Crystal	Symmetry	Case	experiment	Theory	Result
KTaO3	Pm-3m	+0.75% shear strain between [110] and [001]	unstrained KTaO3 (Pm-3m): smallest direct gap = 4.15 eV (295 K, spectroscopic ellipsometry)	DD-RSH-CAM	calculated smallest valence-to-conduction band gap at the same k-point 4.934 eV
germanium disulfide	I-42d	-3% uniaxial deformation along [001]	-	r2SCAN	total energy per atom referenced to zero strain 1.233 meV/atom; uniaxial tensile stress (negative in compression) -0.536 GPa